Computed values

At the GGA-PBE level, BiVO<sub>4</sub> (bismuth orthovanadate) in P-4m2, #115 shows a volume of 12.4 Å³ per atom. When BiVO4 (Pbcn) is measured, the volume is 13.46 Å³/atom (diffraction).